DFT (r2SCAN) run on stannite-type CZGS finished: a-axis length = 5.282 angstrom, unit cell dimension c = 10.62 angstrom [measured: a = 5.342 Å (reported as stannite, Cu/Zn disorder likely, X-ray diffraction)]
DFT (PBEsol) run on Ba2Nb5O9 in P4/mmm finished: a-axis length = 4.151 angstrom, unit cell dimension c = 12.17 angstrom [measured: a = 4.17, c = 12.228 Å (diffraction)]
DFT (r2SCAN) run on dinickel silicide in I4/mmm finished: a-axis length = 3.743 angstrom, unit cell dimension c = 5.201 angstrom, ρ = 6.630 g/cm^3, average distance from each atom to its closest neighbor = 2.279 angstrom, average distance between Ni and its 10 nearest neighbours = 2.490 angstrom [measured: Ni2Si (Pnma): density = 7.4 g/cm³ (300 K)]
DFT (r2SCAN) run on RhCo6Ni2Al3 in Fmmm finished: a-axis length = 4.903 angstrom, length of lattice vector b = 7.820 angstrom, unit cell dimension c = 14.72 angstrom
hybrid DFT (HSE06) run on Cd6HgSe7 in R3m finished: a-axis length = 4.349 angstrom, unit cell dimension c = 74.51 angstrom
DFT (r2SCAN) run on Ge3Si6C in Imm2 finished: a-axis length = 3.732 angstrom, length of lattice vector b = 3.738 angstrom, unit cell dimension c = 26.57 angstrom
DFT (r2SCAN) run on Ca9In3O2 in P-3m1, Sn on the In site (site 2 of 2), site fraction 1/6 finished: a-axis length = 6.984 angstrom, unit cell dimension c = 8.536 angstrom, average distance from the impurity site to the 12 nearest atoms = 3.484 angstrom, relative change in volume per atom = -0.625 %
DFT (r2SCAN) run on Ti2PdZn in F-43m, In on the Zn site, site fraction 1/8 finished: a-axis length = 6.297 angstrom, average distance from the impurity site to the 8 nearest atoms = 2.806 angstrom, relative change in volume per atom = 1.686 %
DFT (PBEsol) run on Ba2Cu2PSb in Amm2 finished: a-axis length = 9.342 angstrom, length of lattice vector b = 4.350 angstrom, unit cell dimension c = 7.541 angstrom, ρ = 6.009 g/cm^3, average distance from each atom to its closest neighbor = 2.785 angstrom, average distance between Sb and its 3 nearest neighbours = 2.513 angstrom
DFT (r2SCAN) run on In2CrTeO8 in Cmmm finished: a-axis length = 6.569 angstrom, length of lattice vector b = 6.861 angstrom, unit cell dimension c = 6.245 angstrom, ρ = 6.339 g/cm^3, average distance from each atom to its closest neighbor = 1.936 angstrom, minimum distance between any two atoms = 1.829 angstrom
DFT (r2SCAN) run on Ba2CuO3 in Immm, N on the O site (next to 2 Cu), 16.7% N doping finished: a-axis length = 3.834 angstrom, length of lattice vector b = 4.054 angstrom, unit cell dimension c = 13.17 angstrom, average distance from the impurity site to the 2 nearest atoms = 1.977 angstrom, relative change in volume per atom = 0.225 %
DFT (r2SCAN) run on NbNi2 in I4/mmm finished: a-axis length = 3.159 angstrom, unit cell dimension c = 7.813 angstrom, ρ = 8.959 g/cm^3, average distance from each atom to its closest neighbor = 2.583 angstrom, minimum distance between any two atoms = 2.581 angstrom
DFT (r2SCAN) run on Ta2W3C5 in P-6m2, Nb substituting for Ta, 25% Nb finished: a-axis length = 2.960 angstrom, unit cell dimension c = 14.27 angstrom, average distance from the impurity site to the 6 nearest atoms = 2.266 angstrom, relative change in volume per atom = 0.062 %
r2SCAN+D3(BJ) run on TaMoSe4 in Pm finished: a-axis length = 5.871 angstrom, length of lattice vector b = 3.385 angstrom, unit cell dimension c = 6.670 angstrom, ρ = 7.778 g/cm^3, average distance from each atom to its closest neighbor = 2.548 angstrom, ∠(a, c) of the conventional cell = 107.3 °
DFT (r2SCAN) run on Ca2Co4Ge3P in P4mm finished: a-axis length = 3.920 angstrom, unit cell dimension c = 10.09 angstrom
DFT (r2SCAN) run on Fe3Ge in Fm-3m, Ni substituting for Fe (next to 4 Fe and 4 Ge), 1 in 24 finished: a-axis length = 5.754 angstrom, average distance from the impurity site to the 8 nearest atoms = 2.490 angstrom, relative change in volume per atom = 0.085 %